Calculated properties

With DFT (PBEsol), we obtain for beta-HgS a compression modulus of 60 GPa. As measured, HgS (cinnabar) has a bulk modulus of 19.4 GPa (isothermal, powder XRD).

Calculations on Al₂LuLaO₆ in P-3m1 with DFT (r2SCAN) yield an atomic volume of 12.4 Å^3/atom.

Calculations on CsKF2 in P4/mmm with DFT (PBEsol) (remark: without LO-TO splitting) yield a highest-frequency Γ mode without LO–TO splitting of 206 cm^-1.

Calculations on hexagonal Ag₂O with DFT (LDA) (remark: without LO-TO splitting) yield a highest-frequency Γ mode without LO–TO splitting of 349 cm^-1. Experiment gives Ag2O (Pn-3m) a highest zone-centre phonon of 540 cm⁻¹ (powder, 300 K, far-infrared absorption).

Calculations on BiLaK in I4/mmm with DFT (PBE) yield a DOS within ~0.2 eV of EF of 0.632 states/eV per atom.

With LAK, we obtain for rock-salt NaBr in Fm-3m (-3.6% biaxial strain in the (001) plane) an atomic volume of 24.3 Å^3/atom. In the lab, unstrained NaBr (Fm-3m) shows a volume of 26.65 Å³/atom (305 K, diffraction).

Calculations on Pb₃CuZr₅ in P6₃/mcm (biaxially strained by +1% in the (10-10) plane) with DFT (PBE) yield a lattice parameter c of 6.015 Å, a ρ of 9.395 g/cm3, a nearest-neighbor distance averaged over all atoms of 2.874 Å, a shortest Pb–neighbor distance in the first coordination shell of 2.983 Å, a maximum first-shell Pb–neighbour separation r_max of 3.749 Å and a strain along the (10-10) plane normal of -0.626 %.

With r2SCAN+rVV10, we obtain for LiNbO3 in C2/m a theoretical direct band gap of 4.003 eV. In experiments on LiNbO3 (R3c), the smallest direct gap is 3.8 eV (single crystal, optical absorption).

With DFT (LDA), we obtain for ScCuBr₄ in C2/m an atomic volume of 24.4 Å^3/atom.

Calculations on FeMnCaP₂ in I-4m2 with LAK yield a DOS within ~0.2 eV of EF of 0.794 states/eV per atom.

With LDA (VWN), we obtain for Sc₅N₄P in C2/m (uniaxially strained by -1% along [010]) a DOS within ~0.2 eV of EF of 0.087 states/eV per atom.

Calculations on SnInAu₆ in P4/mmm with DFT (LDA) yield a DOS within ~0.2 eV of EF of 0.335 states/eV per atom.